Simulation summary

Crystal & Symmetry & System & observed & Functional & Cell volume per atom [Å³/atom] \\
\hline
rock salt ClRb & Fm-3m, #225 & - & volume 35.60 Å³/atom (diffraction) & DFT (LDA) & 32.2 \\
Heusler Pd2SnTi & Fm-3m, #225 & - & - & MACE-MPA-0 (machine-learned potential) & 16.9 \\
PtS & P42/mmc & -2.25% uniaxial strain along [001] & unstrained PtS (P42/mmc): volume 18.36 Å³/atom (diffraction) & DFT-PBEsol & 18.3 \\
zinc blende BP & F-43m, #216 & +1.6% uniaxial strain along [001] & unstrained BP (F-43m): volume 11.68 Å³/atom (diffraction) & GFN1-xTB (tight binding) & 12.1 \\
Cd2MgSe3 & I-4m2, #119 & - & - & PET-OMat-S (machine-learned potential) & 28.9 \\
antifluorite Li2S & Fm-3m & +3% biaxial strain in the (110) plane & unstrained Li2S (Fm-3m): volume 15.62 Å³/atom (diffraction) & rev-vdW-DF2 & 16.1 \\
delafossite CuLaO2 & R-3m, #166 & - & volume 18.10 Å³/atom (diffraction) & DFT-PBE & 18.6 \\
NaCl-type SeY & - & - & volume 23.76 Å³/atom (diffraction) & DFT (LDA) & 22.5 \\
AlBP2 & P-4m2, #115 & -2.25% biaxial strain in the (110) plane & - & DFT-PBE & 15.6 \\
InPS4 & I-4, #82 & - & volume 23.87 Å³/atom (diffraction) & optB88-vdW & 24.5 \\
antiperovskite Sr3NSb & Pm-3m & +0.8% biaxial strain in the (111) plane & - & DFT (LDA) & 26.5 \\
Al3NP2 & P3m1, #156 & - & - & SevenNet-0 (machine-learned potential) & 17.0 \\